DFT results

## Sr5 Zn2 (C2/c)
PET-OMat-S (machine-learned potential) results
ΔE$_{f}$: -0.10 eV per atom

## VPO5 (P4/nmm), sheet, 2 layers
HSE06+D3 results
theoretical minimum direct energy gap: 3.501 eV
direction-averaged hole mass m$_{h}$ (harmonic mean): 1.569 m_0

## Br1 Cl5 Cs2 Os1 (I4mm), (100) face, 7.3 Å film
HSE12s results
ionisation energy: 6.46 eV

## Ca4 Mg1 Zn3 (I4/mmm)
MS-B86bl results
electronic density of states near the Fermi level (within about 0.4 eV): 0.728 states/eV per atom

## Ni4 Rh1 (I4/m)
DFT (PBEsol) results
lowest optical phonon frequency at Γ (imaginary shown as negative): 187.2 1/cm

## Cu1 Ga1 Hf2 (Fm-3m)
vdW-DF-C09 results
remark: doubtful: it includes the strain energy of another functional's geometry
ΔE$_{f}$: -0.29 eV per atom

## Ta8 Zn1 (I4/mmm), O$_\text{i}^{0}$ center, 27-atom cell
hybrid DFT (HSE06) results
electronic density of states near the Fermi level (within about 0.4 eV): 0.664 states/eV per atom

## Co4 Fe3 Pt1 (I4/mmm), V$_\text{Co}^{0}$ center, 32-atom cell
DFT (r2SCAN) results
electronic density of states near the Fermi level (within about 0.4 eV): 0.572 states/eV per atom
spin polarisation in the vicinity of the Fermi level: -57.32 %
net spin magnetisation per cell: 64 μB
maximum site-projected spin moment: 3.220 μB

## Nb2 Rh1 V3 (P6$_{3}$/mmc)
DFT (PBEsol) results
electronic density of states near the Fermi level (within about 0.4 eV): 1.052 states/eV per atom
Hill shear modulus: 82.32 GPa
Hill Young's modulus E$_{H}$: 219.5 GPa
elastic modulus C$_{11}$: 321.8 GPa
elastic modulus C$_{12}$: 152.1 GPa
elastic modulus C$_{13}$: 169.5 GPa

## Cu2ZnAlSe4 (I-42m), Cd substituting for Al, 1 in 4
DFT (PBEsol) results
substitution energy: 1.51 eV

## F2 Nb1 S2 (P-1), S$_\text{i}^{0}$ center, 30-atom cell
PBEsol0 results
theoretical maximum bandgap in the neighbourhood of the Fermi energy: 3.121 eV
theoretical occupied-unoccupied gap: 3.121 eV

## TiMo3S7Se (Pm), neutral S vacancy (site 3 of 7), 24-atom cell, from the pure elements
DFT (r2SCAN) results
remark: doubtful: it includes the strain energy of another functional's geometry
defect formation energy: 2.28 eV

## Se3 Te1 W2 (P2/m), ultrathin sheet, 2 layers
DFT-LDA results
energy of cleavage: 0.32 J m⁻²

## Hf2 S2 Sn1 Te6 Ti1 (P2/m)
rev-vdW-DF2 results
average volume per atom: 28.7 A^3/atom

## Cl6 Li1 Rb2 Ti1 (P-3m1), (10-10) face, 12.1 Å film
HSE12s results
maximum site-projected spin moment: 0.873 μB

## anti-CdCl2-type cesium oxide, (11-20) face, 8.3 Å film
PBE0@PBE results
theoretical minimum direct energy gap: 2.803 eV
measured: bulk Cs2O (R-3m): smallest direct gap = 2.2 eV (powder, 4.2 K, optical absorption)